Computed values

LaNbO4 (space group I41/a), Sr substituting for La, 1 in 4 / GGA-PBE / net spin magnetic moment per cell: 1 μB / largest local spin magnetic moment μ_spin: 0.071 μB
zinc-blende GaP (space group F-43m) / HSE06@PBE / theoretical largest spacing between adjacent energy levels near the Fermi level: 2.274 eV / theoretical energy of the lowest unoccupied state relative to the highest occupied state: 2.274 eV [measured: band gap 2.3 eV (zinc-blende, indirect)]
CsCl-type MgLi / LDA (VWN) / electronic DOS in a window of about ±0.4 eV centered on the Fermi energy: 0.418 states/eV per atom
MoAsI (space group R3m), sheet, 5 layers / DFT-LDA (remark: doubtful) / E_vac − EF: 5.58 eV
InAlSe3 (space group Cc) / MACE-MPA-0 (machine-learned potential) / compression modulus: 25 GPa
iron diboride (space group Pnma), (100) face, 11.9 Å film / MACE-MPA-0 (machine-learned potential) / surface energy per unit area: 1.83 J m-2
Fe2KAs2 (space group I4/mmm), neutral As antisite on the Fe site (AsFe), 25-atom cell, from the pure elements / GGA-PBEsol / formation energy E_f: 1.29 eV
NiO (space group R-3m), neutral Li interstitial, 28-atom cell, O-rich / GGA-PBE (remark: doubtful: it includes the strain energy of another functional's geometry) / formation energy E_f: 2.22 eV
gallium monosulfide (space group R-3m) / PBE+D3(BJ) / enthalpy of formation: -0.73 eV atom⁻¹ [measured: GaS (P63/mmc): formation enthalpy -210 kJ/mol (298 K, thermochemical tables)]
MoTaSe4 (space group Cm) / r2SCAN meta-GGA / electronic DOS in a window of about ±0.2 eV centered on the Fermi energy: 0.499 states/eV per atom
ZrTiCN (space group P4/mmm), (110) face, 6.7 Å film / r2SCAN meta-GGA / avg. NN distance rNN: 2.157 Å / separation of the film's two opposite outermost atomic planes: 4.632 Å / minimum interatomic distance: 2.033 Å
FeMnTe2 (space group P-3m1), (10-10) face, 3.6 Å film / DFT-LDA / E_vac − EF: 4.71 eV
BiSbSeTe2 (space group R3m), sheet, 3 layers / PBE+D3(BJ) / avg. NN distance rNN: 3.014 Å / thickness d from the bottommost to the topmost atom: 26.88 Å / average interlayer distance d: 9.871 Å
SnPb2S2Se (space group P3m1) / GGA-PBE / enthalpy of formation: -0.50 eV atom⁻¹
β-cristobalite silicon(IV) oxide (space group I-42d), (110) face, 12.5 Å film / PBE0@PBE / CBM depth below vacuum: 3.63 eV [measured: SiO2 (amorphous): electron affinity 0.9 eV (298 K)]
Ga2NAs (space group P3m1), (11-20) face, 3.6 Å film / GGA-PBEsol / ionization potential (IP): 5.32 eV